Calculations on MgIrIn2 [Fm-3m] with r2SCAN meta-GGA yield an E_form of -0.15 eV/atom. Calculations on SrPt2As2 [I4/mmm] with r2SCAN+rVV10 yield an E_form of -0.73 eV/atom. With r2SCAN meta-GGA, we obtain for monoclinic copper(II) fluoride an E_form of -1.83 eV/atom. In the lab, it shows a formation enthalpy of -1.875 eV/atom (298 K). Calculations on La2Ni2I [P63/mmc] with r2SCAN+rVV10 yield an E_form of -0.77 eV/atom. Calculations on uranyl sulfate [P31] with r2SCAN meta-GGA yield an E_form of -2.31 eV/atom. As measured, UO2(SO4) (phase not stated) has a formation enthalpy of -1845.1 kJ/mol (298.15 K). Calculations on SrPtP [I41md] with r2SCAN meta-GGA yield an E_form of -1.23 eV/atom. With r2SCAN meta-GGA, we obtain for tantalum disulfide [P63/mmc] an E_form of -1.20 eV/atom. In the lab, it shows a formation enthalpy of -354 kJ/mol (powder, Kubaschewski's thermochemical tables). Calculations on La2ThBe3Si3 [P63/mcm] with r2SCAN+rVV10 yield an E_form of -0.64 eV/atom. Calculations on dipotassium oxide [P-62m] with r2SCAN+rVV10 yield an E_form of -1.18 eV/atom. In experiments on K2O (cubic, Fm-3m), the formation enthalpy is -363 kJ/mol. With r2SCAN meta-GGA, we obtain for lead(II) fluoride [Amm2] an E_form of -2.54 eV/atom. Experiment gives PbF2 (phase not stated) a formation enthalpy of -664 kJ/mol (298 K). Calculations on CaIn3P3 [P3m1] with r2SCAN meta-GGA yield an E_form of -0.65 eV/atom. With r2SCAN meta-GGA, we obtain for Tl3CuI4 [I-43m] an E_form of -0.58 eV/atom. With r2SCAN+rVV10, we obtain for PbHf2N3 [R-3m] an E_form of -1.44 eV/atom. Calculations on Ba3W2O9 [R-3c] with r2SCAN meta-GGA yield an E_form of -2.92 eV/atom. With r2SCAN meta-GGA, we obtain for TaZn3 [Pm-3m] an E_form of -0.11 eV/atom. Calculations on dicalcium stannide [P63/mmc] with r2SCAN+rVV10 yield an E_form of -0.77 eV/atom. Calculations on Cu2Au2Sn5 [R3m] with r2SCAN+rVV10 yield an E_form of -0.05 eV/atom. With r2SCAN meta-GGA, we obtain for RbK3Nb3SbO12 [R-3m] an E_form of -2.48 eV/atom. With r2SCAN+rVV10, we obtain for Ba2PtTe [Fm-3m] an E_form of -1.28 eV/atom. With r2SCAN meta-GGA, we obtain for BaPt2Sb2 [P4/nmm] an E_form of -0.89 eV/atom. Calculations on Li2SeCl6 [C2] with r2SCAN+rVV10 yield an E_form of -1.19 eV/atom. Calculations on Ba2RuH6 [Fm-3m] with r2SCAN meta-GGA yield an E_form of -0.67 eV/atom. Calculations on Cs3Ag3Sb2 [R-3m] with r2SCAN+rVV10 yield an E_form of -0.42 eV/atom. Calculations on K3BaHTe2 [I4mm] with r2SCAN meta-GGA yield an E_form of -1.22 eV/atom.